First-principles data

Formula, Space group, System, Functional, Remark, Result, measured
LiZn9, P4/mmm, -, r²SCAN, -, volume 14 Å³ per atom, -
YLa2Mg, P4mm, +1.6% biaxial strain in the (001) plane, MACE-MPA-0 (machine-learned potential), without LO-TO splitting, highest zone-center phonon 200 cm⁻¹, -
HgCd3Sb4As2P2, Cm, -, r²SCAN, -, formation energy 0.1 eV per atom, -
Ti2Se, P63/mmc, -, PBEsol+DMFT, -, largest lasting moment of a d shell in the paramagnet 0.126 μB; largest instantaneous moment of a d shell 1.631 μB; mass enhancement of the quasiparticles 1.216, -
InPd5, R32, -, r2SCAN+SOC, -, density of states within about 0.2 eV of the Fermi level 0.736 states/eV per atom, -
Hf2Y2O7, C2/m, -, MACE-MPA-0 (machine-learned potential), -, volume 17 Å³ per atom, -
InPdAu2Sb, P3m1, -, rVV10, -, volume 23 Å³ per atom, -
GaAl3In2As4Sb2, Cm, -, LDA, -, volume 26 Å³ per atom, -
ZnNi3Si2, P6/mmm, -, LDA, -, density of states within about 0.2 eV of the Fermi level 0.445 states/eV per atom, -
HgCdSeTe, R3m, +3% biaxial strain in the (0001) plane, HSE12, -, "calculated smallest direct gap 0.500 eV; energy relative to the unstrained cell 14.30 meV/atom; mean in-plane stress, positive in tension 2.336 GPa", -
Al9Ni2Ti, P-1, -, PET-OMat-S (machine-learned potential), -, bulk modulus 103 GPa, -
epsilon-TiO, -, "+4.5% biaxial strain in the (0001) plane, other dimensions held", GGA-PBEsol, -, "density of states within about 0.2 eV of the Fermi level 0.166 states/eV per atom; energy relative to the unstrained cell 64.16 meV/atom; mean in-plane stress, positive in tension 20.65 GPa", -
Ga5AlP4As2, P3m1, -, GGA-PBEsol, -, lowest optical phonon at the zone centre (negative if imaginary) 41.28 cm⁻¹, -
InGa2BN4, Pm, -, HISS, -, calculated smallest direct gap 3.138 eV, -
K3Cs3TeS2Se3, R3, -, GGA-PBEsol, -, elastic constant C44 8.20 GPa; highest zone-centre vibration of the computed cell 369.6 cm⁻¹; Poisson's ratio (Hill average) 0.298; longitudinal speed of sound in a polycrystal 2.694 km/s; transverse speed of sound in a polycrystal 1.446 km/s; elastic Debye temperature 142.4 K, -
perovskite TaKO3, -, -0.75% biaxial strain in the (110) plane, r²SCAN, -, "energy relative to the unstrained cell 2.108 meV/atom; mean in-plane stress, positive in tension -3.269 GPa", -
In4Cu2Fe, I4/mmm, -, HSE, not the ground state, density of states within about 0.2 eV of the Fermi level 0.310 states/eV per atom; spin polarisation near the Fermi level -7.02 %; largest spin moment on one atom 2.773 μB, -
Al2BAs3, P3m1, -0.5% uniaxial strain along [0001], HSEsol, -, calculated band gap 1.2 eV, -
B2 VRu, Pm-3m, -, HSE, -, volume 13 Å³ per atom, volume 13.50 Å³/atom (diffraction)
C11b AlCr2, I4/mmm, +2% uniaxial strain along [100], PET-OMat-S (machine-learned potential), -, volume 13 Å³ per atom, -
Ga3InP2As2, R3m, -, HISS, -, calculated smallest direct gap 1.457 eV, -
Ru5CoTa2, I4/mmm, at 1.5 GPa, r²SCAN, -, volume 14 Å³ per atom, -
Al2ZnTe4, P-42m, -, LDA, -, volume 29 Å³ per atom, -
La4Se3SCl4, Pm, -, GGA-PBEsol, -, lowest optical phonon at the zone centre (negative if imaginary) 60.33 cm⁻¹, -
TiZrHfN2, R3m, -, GGA-PBEsol, without LO-TO splitting, highest zone-center phonon 520 cm⁻¹, -
TaNb2Mn3, P4/mmm, -, GGA-PBEsol, -, elastic constant C33 474.4 GPa; elastic constant C44 71.14 GPa; Poisson's ratio (Hill average) 0.316; longitudinal speed of sound in a polycrystal 6.017 km/s; transverse speed of sound in a polycrystal 3.120 km/s; elastic Debye temperature 432.8 K, -
V3O4, I4/mmm, on the lattice of Ti3O4, r²SCAN, "doubtful: the cells may be in different spin or electronic states, so their differences needn't come from the stated change", density of states within about 0.2 eV of the Fermi level 0.962 states/eV per atom; spin polarisation near the Fermi level 87.27 %; largest spin moment on one atom 1.891 μB, -
Al4PAs2Sb, P-42m, -, r2SCAN+rVV10, doubtful: it includes the strain energy of another functional's geometry, formation energy -0.5 eV per atom, -
GaAl2InPSb3, Cm, -, PET-OMat-S (machine-learned potential), -, bulk modulus 50 GPa, -
Ag7Si, Fm-3m, -, HSE, -, density of states within about 0.2 eV of the Fermi level 0.255 states/eV per atom, -
Co6NbTi, P4/mmm, -, r2SCAN+rVV10, doubtful, magnetic moment 0.8 μB per atom, -
AuBa2, P-3m1, -, SOGGA, -, density of states within about 0.2 eV of the Fermi level 0.779 states/eV per atom; mean Fermi velocity 4.419 10⁵ m/s, -